Computed values

With GGA-PBEsol, we obtain for AlPOSe3 (space group P1, No. 1) an average volume per atom of 23 Å3/atom.

With WC, we obtain for Pt (space group Fm-3m, No. 225) a D(E) averaged from about 0.4 eV below to about 0.4 eV above EF of 1.514 states/eV per atom.

Calculations on Rb2KNaPt2C4 (space group Cm) with mBEEF (remark: doubtful: the cell isn't fully relaxed) yield an average volume per atom of 25 Å3/atom.

With vdW-DF3-opt2, we obtain for Ni2TaAs2 (space group P-3m1, No. 164) (at the lattice parameters of HfNi2As2) a calculated VBM–CBM gap of 0.0 eV.

With HSE, we obtain for RhKCs2H6 (space group Fm-3m, No. 225) a calculated smallest direct gap of 4.142 eV, a Hill shear modulus of 12.35 GPa, a modulus of elasticity (Hill average) of 31.30 GPa, an elastic modulus C11 of 34.29 GPa, an elastic modulus C12 of 16.40 GPa and an elastic modulus C44 of 15.33 GPa.

With vdW-DF3-opt1, we obtain for HgMgSe2 (space group Pmc21) an average volume per atom of 28 Å3/atom.

Calculations on HgNaCsSe2 (space group I-4m2, No. 119) with r²SCAN yield a direction-averaged hole mass mh (harmonic mean) of 0.421 m_e.

With revPBE0, we obtain for ordered W0.5Mo0.5S2 (space group P-6m2, No. 187) a calculated VBM–CBM gap of 2.0 eV. As measured, W0.5Mo0.5S2 (alloy, P63/mmc) has a band gap of 1.4 eV (photoluminescence at ambient conditions).

With r²SCAN, we obtain for Bi3Rb3Te2SSe3 (space group Cm, No. 8) an effective mass of electrons of 0.20 m_e.

Calculations on MgCaAsCl (space group R-3m, No. 166) (at a pressure of 1.5 GPa) with HSE06+D3 yield a calculated smallest direct gap of 3.404 eV.

With HSE, we obtain for ordered Hf0.75Zr0.25Se2 (space group C2/m, No. 12) a calculated VBM–CBM gap of 0.6 eV.

With SevenNet-l3i5+D3(BJ) (machine-learned potential), we obtain for Tl4H4TeSe3 (space group P1, No. 1) (remark: doubtful) an average volume per atom of 26 Å3/atom.

Calculations on HgCu2SiSeTe3 (space group Cm, No. 8) (-3.6% [100] uniaxial strain, lateral dimensions fixed) with PET-OMAD-S (machine-learned potential) (remark: without LO-TO splitting) yield a highest optical phonon frequency at Γ of 384 cm-1.

Calculations on ordered PbZnS0.5TeSe0.5 (space group Pm, No. 6) with GGA-PBEsol (remark: without LO-TO splitting) yield a highest optical phonon frequency at Γ of 270 cm-1.

With HSE, we obtain for SnSc2 (space group P63/mmc, No. 194) an average volume per atom of 23 Å3/atom.

With GGA-PBEsol, we obtain for Al2PtCu (space group Cmmm, No. 65) (remark: doubtful: it relaxed to a cell whose proportions differ from the given one's by over 8%) a D(E) averaged from about 0.2 eV below to about 0.2 eV above EF of 0.249 states/eV per atom, an avg. Fermi velocity vF of 10.46 10⁵ m/s, a Hill shear modulus of 49.05 GPa, a modulus of elasticity (Hill average) of 134.0 GPa, a direction-averaged Drude plasma frequency of 7.439 eV and an intraband plasma frequency ωp (E ∥ ab) of 7.156 eV.

Calculations on Ba3HfTi2O9 (space group P-3m1) with vdW-DF3-opt2 yield a direction-averaged hole mass mh (harmonic mean) of 1.214 m_e.

Calculations on VNbO5 (space group P4/nmm, No. 129) (at a pressure of 9 GPa) with CHGNet 0.3.0 (machine-learned potential) yield an average volume per atom of 13 Å3/atom.

Calculations on alpha-SnS (space group Pnma) (+1% uniaxial strain along [001]) with LDA yield a calculated VBM–CBM gap of 1.0 eV. In experiments on unstrained SnS (orthorhombic (GeS-type, Pnma)), the band gap is 1.16 eV (single crystal, 20 K, x-polarised optical absorption).

With r²SCAN, we obtain for HfZrCuZn (space group P4mm) an average volume per atom of 18 Å3/atom.

With rVV10, we obtain for 1T-SiTe2 (under uniaxial strain of +1% in the [11-20] direction) a lowest q = 0 optical phonon frequency ν_opt (minus sign if imaginary) of 76.15 cm-1.

With r²SCAN, we obtain for Cs2H2FI3 (space group Fmm2, No. 42) an effective mass of electrons of 0.40 m_e.

With HSE, we obtain for NaGeO6I (space group P312, No. 149) a calculated VBM–CBM gap of 4.7 eV.

Calculations on ZnSnF6 (space group R-3) (-1.5% biaxial strain in the (0001) plane) with GGA-PBEsol yield a strain-induced change in total energy of 0.468 meV atom⁻¹ and an average in-plane stress (tensile positive) of -0.379 GPa.

Calculations on BaMn2Sn2 (space group I4/mmm) with HSE yield a net spin moment of 0.0 μB/atom.

Calculations on rutile CrO2 with GGA-PBEsol (remark: not the ground state) yield a D_calc of 4.998 g cm⁻³, an average nearest-neighbor distance of 1.879 Å, a length of lattice vector a of 4.419 Å, a c-axis lattice parameter of 2.858 Å and a mean bond length between the Cr site and its 6 nearest neighbours of 1.888 Å. In the lab, it shows a density of 4.9 g/cm³ and a = 4.41, c = 2.91 Å (tetragonal).

Calculations on In4N2PSb (space group P3m1, No. 156) (-1% (0001) biaxial strain) with HSE yield an average in-plane stress (tensile positive) of -1.418 GPa.

With LDA, we obtain for SnHgK2SSe3 (space group Cm, No. 8) (remark: doubtful: it includes the strain energy of another functional's geometry) an E_f of -0.7 eV/atom.

With r²SCAN, we obtain for Zn3PbS2Se2 (space group Cmm2, No. 35) a direction-averaged hole mass mh (harmonic mean) of 0.773 m_e.

Calculations on BP (space group P42/mnm, No. 136) with HSE yield a lowest q = 0 optical phonon frequency ν_opt (minus sign if imaginary) of 101.7 cm-1.

With MS2, we obtain for TaHf2AlB8 (space group P6/mmm) (on the lattice of TaNb2AlB8) a D(E) averaged from about 0.4 eV below to about 0.4 eV above EF of 0.173 states/eV per atom.

With r2SCAN+SOC, we obtain for SnGe6C (space group Pm, No. 6) an E_f of 0.3 eV/atom.